Simulation summary

Task: estimate the DFT (r2SCAN) result for tetragonal TiNbGa$_{2}$As$_{2}$ (P4mm, tetragonal).
Answer: crystal density 7.028 g/cm³, average nearest-neighbour interatomic distance 2.604 Å, a-axis length 3.580 Å, c lattice constant 7.930 Å and Ga-site bond length averaged over the 8 nearest neighbours 2.679 Å

Task: estimate the DFT (r2SCAN) result for Pb3Si4C2Ge5 (R3m).
Answer: crystal density 6.064 g/cm³, average nearest-neighbour interatomic distance 2.311 Å, a-axis length 3.924 Å and c lattice constant 69.08 Å

Q: What does DFT (PBEsol) give for RbCaClBr2 (Cmcm)?
A: The crystal density is 3.403 g/cm³, the average nearest-neighbour interatomic distance is 2.897 Å, the a-axis length is 4.253 Å, the b is 14.36 Å, the c lattice constant is 10.25 Å and the Rb-site bond length averaged over the 8 nearest neighbours is 3.430 Å.

When Li2RuO3 (C2/m) is measured, a = 5.021, b = 8.755 Å (single crystal, 100 K, single-crystal diffraction, on the paper's own axes).
Q: What does DFT (r2SCAN) give for monoclinic lithium ruthenate (Li$_{2}$RuO$_{3}$) (C2/m, monoclinic)?
A: The crystal density is 5.321 g/cm³, the average nearest-neighbour interatomic distance is 1.972 Å, the a-axis length is 4.742 Å, the b is 8.779 Å, the c lattice constant is 5.115 Å and the lattice angle β of the conventional cell is 107.2 °.

Task: estimate the DFT (r2SCAN) result for tetragonal Mg$_{4}$BiSe$_{2}$Cl (I4/mmm, tetragonal).
Answer: crystal density 4.630 g/cm³, average nearest-neighbour interatomic distance 2.800 Å, a-axis length 5.600 Å, c lattice constant 11.43 Å and Mg-site bond length averaged over the 6 nearest neighbours 2.819 Å

Q: What does r2SCAN+rVV10 give for monoclinic SnHfSSe$_{3}$ (Pm, monoclinic)?
A: The crystal density is 6.178 g/cm³, the average nearest-neighbour interatomic distance is 2.615 Å, the a-axis length is 6.162 Å, the b is 3.737 Å, the c lattice constant is 6.614 Å and the lattice angle β of the conventional cell is 91.99 °.

Task: estimate the r2SCAN+D3(BJ) result for monoclinic ZrPt$_{2}$Se$_{6}$ (C2/m, monoclinic).
Answer: crystal density 7.553 g/cm³, average nearest-neighbour interatomic distance 2.535 Å, a-axis length 12.33 Å, b 3.726 Å, c lattice constant 10.29 Å and lattice angle β of the conventional cell 117.2 °

Q: What does DFT (r2SCAN) give for tetragonal ScPt$_{5}$In$_{2}$ (I4/mmm, tetragonal)?
A: The crystal density is 15.51 g/cm³, the average nearest-neighbour interatomic distance is 2.814 Å, the a-axis length is 4.136 Å, the c lattice constant is 15.65 Å and the Pt-site bond length averaged over the 12 nearest neighbours is 2.873 Å.

Task: estimate the DFT (PBEsol) result for orthorhombic AgAuIn$_{2}$S$_{4}$ (P222$_{1}$, orthorhombic).
Answer: crystal density 5.802 g/cm³, average nearest-neighbour interatomic distance 2.476 Å, a-axis length 5.760 Å, b 11.39 Å, c lattice constant 5.782 Å and In-site bond length averaged over the 4 nearest neighbours 2.486 Å

Q: What does DFT (r2SCAN) give for orthorhombic Fe$_{2}$Rh$_{3}$Pt$_{2}$Ni (Pmm2, orthorhombic)?
A: The crystal density is 13.25 g/cm³, the average nearest-neighbour interatomic distance is 2.592 Å, the a-axis length is 2.735 Å, the b is 5.455 Å, the c lattice constant is 7.303 Å and the Rh-site bond length averaged over the 13 nearest neighbours is 2.745 Å.

Task: estimate the DFT (r2SCAN) result for tetragonal LiTiPtGa (P4/nmm, tetragonal).
Answer: crystal density 8.811 g/cm³ and average nearest-neighbour interatomic distance 2.618 Å

Task: estimate the DFT (r2SCAN) result for cubic Au$_{12}$Zn$_{3}$Cu (Im$\bar{3}$m, cubic) (-2.4% biaxial strain in the (001) plane).
Answer: crystal density 16.59 g/cm³, average nearest-neighbour interatomic distance 2.789 Å, shortest Cu nearest-neighbour distance 2.794 Å, distance from Cu to its farthest first-shell neighbor 2.873 Å and (001) out-of-plane strain 4.001 %

When WO3 (P21/c) is measured, the density is 7.16 g/cm³ (crystalline, approximate).
Task: estimate the DFT (r2SCAN) result for WO3 (R-3c).
Answer: crystal density 7.322 g/cm³, average nearest-neighbour interatomic distance 1.906 Å, a-axis length 5.254 Å, c lattice constant 13.19 Å and W-site bond length averaged over the 6 nearest neighbours 1.906 Å

Q: What does DFT (PBEsol) give for Fe3Pd3Co2 (Pmmm)?
A: The crystal density is 10.05 g/cm³, the average nearest-neighbour interatomic distance is 2.553 Å, the a-axis length is 3.679 Å, the b is 3.725 Å, the c lattice constant is 7.289 Å and the Co-site bond length averaged over the 12 nearest neighbours is 2.605 Å.

Q: What does DFT (r2SCAN) give for cubic MgLa$_{3}$Ru (Pm$\bar{3}$m, cubic) (+1% biaxial strain in the (001) plane)?
A: The crystal density is 5.256 g/cm³, the average nearest-neighbour interatomic distance is 2.998 Å, the shortest Mg nearest-neighbour distance is 3.916 Å, the distance from Mg to its farthest first-shell neighbor is 3.949 Å and the (001) out-of-plane strain is -0.704 %.

Task: estimate the hybrid DFT (HSE06) result for monoclinic NaLiInSbS$_{4}$ (P2/m, monoclinic).
Answer: crystal density 3.970 g/cm³, average nearest-neighbour interatomic distance 2.690 Å, a-axis length 6.669 Å, b 3.840 Å, c lattice constant 6.822 Å and lattice angle β of the conventional cell 109.1 °